Simulation summary

At the HSE06 level, RbNbS₂ (space group P6̄m2) (in the KNbS₂ lattice) shows a calculated E_gap of 1.15 eV.

At the r²SCAN0 level, AlB2N3 (space group P3m1) shows a calculated E_gap of 5.52 eV.

According to HISS+SOC, Ga₈PAs₃Sb₄ (space group R3m) (remark: doubtful: so small a gap may close between the k-points) has a calculated E_gap of 0.04 eV.

At the HSE06 level, ZrNbAl₆ (space group Cmmm) shows a calculated E_gap of 0.00 eV.

According to PBEsol, Pb₂ZnSSe₂ (space group Imm2) has a calculated E_gap of 0.60 eV.

According to PBEsol+DMFT, Ni2CuIn (space group I4/mmm) has a calculated E_gap of 0.00 eV.

According to PBEsol, Zr3S2Se3Te (space group P3m1) has a calculated E_gap of 0.00 eV.

According to HSE06, Na₂YSbSe₄ (space group P2/m) has a calculated E_gap of 1.71 eV.

At the PBE0 level, ZnAl₂SnO₆ (space group P3̄m1) (+1.6% (0001) biaxial strain) shows a calculated E_gap of 1.12 eV.

Experimentally, Mg0.25Zn0.75Te (alloy, F-43m) has a band gap of 2.4 eV (UV-vis-NIR transmittance). According to optB86b-vdW, ordered Mg₀.₂₅Zn₀.₇₅Te (space group P4̄3m) has a calculated E_gap of 1.28 eV.

According to HSE06, Fr5HBr4 (space group I4/m) has a calculated E_gap of 3.53 eV.

According to PBEsol, Sc3Y2N5 (space group Immm) has a calculated E_gap of 0.00 eV.

According to optB88-vdW, Ca₃ZnO₄ (space group Cmmm) (-2.4% strain along the [001] axis, no transverse cell relaxation) has a calculated E_gap of 3.16 eV.

At the HSE06 level, ordered AgBr₀.₂I₀.₈ (space group I4/mmm) (-1% (110) biaxial strain) shows a calculated E_gap of 1.83 eV.

At the r²SCAN+D3(BJ) level, ordered Na₀.₅Rb₀.₅Au (space group P4/mmm) shows a calculated E_gap of 0.00 eV.

At the EV93 level, Ca₂AuN (space group R3̄m) shows a calculated E_gap of 0.93 eV.

According to HISS+SOC, Co₂MoSi₃ (space group P4̄m2) (remark: doubtful) has a calculated E_gap of 0.57 eV.

According to DD-RSH-CAM, MgZn₂F₆ (space group P3̄1m) (at a pressure of 8 GPa) has a calculated E_gap of 11.95 eV.

According to HSE06, SnPb2SSeTe (space group Amm2) has a calculated E_gap of 0.43 eV.

According to HSE06, Ba₃As₂O₈ (space group R3̄m) has a calculated E_gap of 6.28 eV.

At the PBEsol+DMFT level, VInF₃ (space group Pm3̄m) (-2% (111) biaxial strain) shows a calculated E_gap of 2.90 eV.

According to AM05, CaAl₂O₄ (space group P2₁/m) has a calculated E_gap of 5.18 eV.

At the HSE06 level, YNiCuSi₂ (space group I4̄m2) shows a calculated E_gap of 0.00 eV.

According to r²SCAN+SOC, Zr₃MoSi₂ (space group Cmmm) has a calculated E_gap of 0.00 eV.

At the HSE06 level, Cs2SrMnBr6 (space group Fm-3m) shows a calculated E_gap of 4.78 eV.

According to PBEsol+DMFT, MnGa₂ (space group P4/mmm) has a calculated E_gap of 0.00 eV.

According to LDA, Pb₂CdSn₂S₅ (space group R3̄m) (+1.5% (0001) biaxial strain) has a calculated E_gap of 0.19 eV.

At the M08-SO level, NaK₃TiS₄ (space group P4̄3m) (in the NaAg₃TiS₄ lattice) shows a calculated E_gap of 5.04 eV.

At the HSE06 level, RhIn₆ (space group P4/mmm) (in the NiIn₆ lattice) shows a calculated E_gap of 0.00 eV.

According to HSE06, TaAlSi (space group P3₂12) has a calculated E_gap of 0.00 eV.

At the r²SCAN50 level, CsGaSe2 (space group C2/c) (at 1.5 GPa) shows a calculated E_gap of 5.99 eV.

According to HSE06, ZnAlAsS (space group R3m) (-1.2% (0001) biaxial strain) has a calculated E_gap of 2.29 eV.